At the DFT-HSE06 level, a Nb_W center in TiV4W [F-43m] (substituted fraction x = 1/4) (remark: doubtful: it includes the strain energy of another functional's geometry) shows a substitution energy of 0.5 eV.

At the DFT-r2SCAN level, WAlC2 [P3m1] shows a density of states N(E) averaged over approximately EF ± 0.4 eV of 0.358 states/eV per atom.

According to MGGAC, InGaAlAs3 [P3m1] has a CBM effective mass of 0.12 m₀.

According to DFT-r2SCAN, TaReSi(10-10) surface [P-62m] (t_film = 11.8 Å) has a calculated band gap of 0.0 eV. In experiments on bulk TaReSi (Ima2), the band gap is 0 eV (a metal, no gap).

At the rVV10 level, ZrS2I2 [C2/m] (remark: without LO-TO splitting) shows a highest phonon wavenumber at q = 0 (without LO–TO splitting) of 509 cm⁻¹.

According to r2SCAN+SOC, NbMoRuC [P-6m2] has a density of states N(E) averaged over approximately EF ± 0.4 eV of 0.591 states/eV per atom.

According to WC, a Zn_Cu center in CaCu2O4 [Pmna] (substituted fraction x = 1/8) has a total magnetic moment per cell of 1 Bohr magnetons and a largest local magnetic moment (spin contribution) of 0.207 Bohr magnetons.

At the DFT (LDA) level, InGaS2Se [Cmc21] (remark: doubtful: it includes the strain energy of another functional's geometry) shows a heat of formation of -0.7 eV atom⁻¹.

At the MACE-MPA-0 (machine-learned potential) level, a neutral O_i center in CsKS [P4/nmm] (24-atom supercell, elemental reference states) shows a defect formation enthalpy ΔHf of -1.6 eV.

At the DFT-PBEsol level, a neutral Ti-on-Al antisite in CuAlTiS4 [Imma] (28-atom cell) shows a density of states N(E) averaged over approximately EF ± 0.4 eV of 0.317 states/eV per atom.

At the DFT-r2SCAN level, a Fe_V center in NbV2Ga2 [P4/mbm] (substituted fraction x = 1/12) (remark: doubtful) shows a density of states N(E) averaged over approximately EF ± 0.4 eV of 0.581 states/eV per atom, a spin polarisation near the Fermi level of 1.70 %, a total magnetic moment per cell of 2.529 Bohr magnetons and a largest local magnetic moment (spin contribution) of 2.604 Bohr magnetons.

At the r2SCAN+D3(BJ)-ATM level, Ti10BC5Si4 [P2/m] (remark: doubtful: it includes the strain energy of another functional's geometry) shows an E_mix (ref. Ti5C3Si2 and Ti5B3Si2, both R-3m) of -6.948 meV/atom.